Calculated properties

We ran DFT (PBE) on RbYCr2O6 (P4/mmm, No. 123) (NM calculation) and found that its calculated band gap is 0.00 eV.
We ran SevenNet-l3i5 (machine-learned potential) on Ti2CN (P4/mmm, No. 123) and found that its bulk modulus is 260 GPa.
When SnSbBr (P3m1, No. 156) is calculated with DFT-LDA (remark: without LO-TO splitting), the highest zone-center phonon frequency is 169 cm-1.
We ran HSE06@PBE on SnSi5C6 (C2) (at 10 GPa) and found that its calculated smallest direct gap is 2.352 eV.
When Na4GdSn6 (P6_3/mmc, No. 194) is calculated with PBE+U, the formation energy is -0.32 eV/atom.
We ran r2SCAN meta-GGA on GaAl2As3 (P3m1, No. 156) (-2.4% (0001) biaxial strain) (remark: without LO-TO splitting) and found that its highest zone-center phonon frequency is 389 cm-1.
When a nanosheet of In2Se3 (indium(III) selenide) is calculated with DFT (PBE), the formation energy is -0.48 eV/atom.
When Sc3Si6N11 (P4bm, No. 100) is calculated with DFT (PBEsol), the formation energy is -1.36 eV/atom.
When Au3TaS2Te2 (Cmm2, No. 35) (-2.4% (010) biaxial strain, out-of-plane dimension fixed) is calculated with HSE06@PBE, the calculated smallest direct gap is 1.867 eV.
When CdAl2O4 (cadmium aluminate) (Fd-3m, No. 227) (lattice fixed to that of ZnAl2O4) is calculated with DFT (PBEsol), the calculated band gap is 3.26 eV.
We ran DFT (PBEsol) on BaSrMn2O6 (P4/mmm, No. 123) (lattice fixed to that of BaSrTa2O6) and found that its calculated band gap is 0.00 eV.
When IrCoSi4 (P4/mmm, No. 123) is calculated with DFT (PBEsol), the volume is 13.8 Å³/atom.
We ran DFT (PBEsol) on Ti2RuAl (P4/mmm, No. 123) and found that its density of states within about 0.2 eV of the Fermi level is 1.028 states/eV per atom and its mean Fermi velocity is 2.152 10⁵ m/s.
When Sn4GeSeTe4 (R3m, No. 160) is calculated with DFT (PBE), the lattice constant a is 4.412 Å, the lattice constant c is 55.58 Å, the density is 6.044 g/cm³, the mean distance to the nearest neighbour is 3.005 Å, the shortest distance from Te to its first shell of neighbours is 2.931 Å and the longest distance from Te to its first shell of neighbours is 3.363 Å.
We ran rSCAN on Ti7NbN8 (C2/m) and found that its volume is 9.6 Å³/atom.
We ran DFT (PBEsol) on NaLaS2 (R-3m) (at 4.5 GPa) and found that its shear modulus (Hill average) is 31.27 GPa, its Young's modulus (Hill average) is 80.15 GPa, its elastic constant C11 is 122.5 GPa, its elastic constant C12 is 44.08 GPa and its elastic constant C13 is 45.29 GPa.
When GaB2As3 (Imm2, No. 44) (+1% (001) biaxial strain, out-of-plane dimension fixed) is calculated with PW91, the mean electron effective mass is 0.28 m_e.
We ran r2SCAN meta-GGA on cubic potassium hexafluorosilicate (remark: without LO-TO splitting) and found that its highest zone-center phonon frequency is 733 cm-1. In experiments on it, the highest zone-centre phonon is 722 cm⁻¹ (cubic, powder, infrared and INS).
We ran DFT (PBEsol) on NbRuCo (Imma, No. 74) (-2% (100) biaxial strain) and found that its volume is 13.4 Å³/atom.
When SnC (P63mc) is calculated with DFT (PBE) (remark: doubtful), the static dielectric constant is 14.9.
When YCr2SbO6 (C2/c) is calculated with r2SCAN meta-GGA, the largest spin moment on one atom is 3.690 μB.
We ran DFT (PBE) on Ca2AgAuP2 (P-6m2, No. 187) (remark: doubtful) and found that its density of states within about 0.2 eV of the Fermi level is 0.037 states/eV per atom.
When Cu6GaPb (Pmm2, No. 25) is calculated with PET-OMAD-S (machine-learned potential), the shear modulus (Hill average) is 34.88 GPa, the Young's modulus (Hill average) is 94.25 GPa, the Poisson's ratio (Hill average) is 0.351, the longitudinal speed of sound in a polycrystal is 3.867 km/s, the transverse speed of sound in a polycrystal is 1.853 km/s and the elastic Debye temperature is 260.9 K.
When Mn2NiAuSb2 (R3m) is calculated with PET-OMat-S (machine-learned potential) (remark: without LO-TO splitting), the highest zone-center phonon frequency is 223 cm-1.